Computed values

revPBE predicts that Ba3WS6 [Fm-3m, #225] (remark: doubtful: the gap is so narrow that the bands may be crossed or inverted) has a theoretical smallest direct gap of 0.216 eV.

r2SCAN meta-GGA gives hexagonal europium(III) oxide (in the Pr2O3 lattice) (remark: doubtful: so small a gap may close between the k-points) a theoretical band gap of 0.06 eV. As measured, unstrained Eu2O3 (cubic, Ia-3) has a band gap of 4.3 eV.

r2SCAN meta-GGA gives Pb4SnS3Te2 [I4mm] a volume of 29.7 Å³/atom.

r2SCAN meta-GGA gives MnFePt3Ni3 [P-4m2] (+1.5% biaxial strain in the (001) plane) a theoretical band gap of 0.00 eV.

MACE-MPA-0 (machine-learned potential) gives ordered AlAs0.5Sb0.5 [P-4m2, #115] an elastic constant C44 of 38.31 GPa, a Poisson's ratio (Hill average) of 0.297, a Vickers hardness (empirical estimate) of 4.272 GPa, a longitudinal speed of sound in a polycrystal of 4.982 km/s, a transverse speed of sound in a polycrystal of 2.677 km/s and an elastic Debye temperature of 299.0 K.

MACE-MPA-0 (machine-learned potential) gives MgHgZnS3 [P3m1, #156] a volume of 23.5 Å³/atom.

DFT (PBE) gives magnesium metagermanate [R32, #155] (at 4 gigapascals) a lowest optical phonon at the zone centre (negative if imaginary) of 210.5 cm⁻¹, a mean electronic relative permittivity of 3.805, a long-wavelength refractive index (mean over directions) of 1.951 and a birefringence (extraordinary less ordinary index) of 0.040. Experiment gives MgGeO3 (phase not stated) at ambient pressure a refractive index of 1.755 (at 589 nm, middle principal value).

PBE+D3(BJ) predicts that strontiofluorite (strontium fluoride) (+0.5% (001) biaxial strain) has a volume of 16.6 Å³/atom. In experiments on unstrained SrF2 (Fm-3m), the volume is 15.54 Å³/atom (diffraction).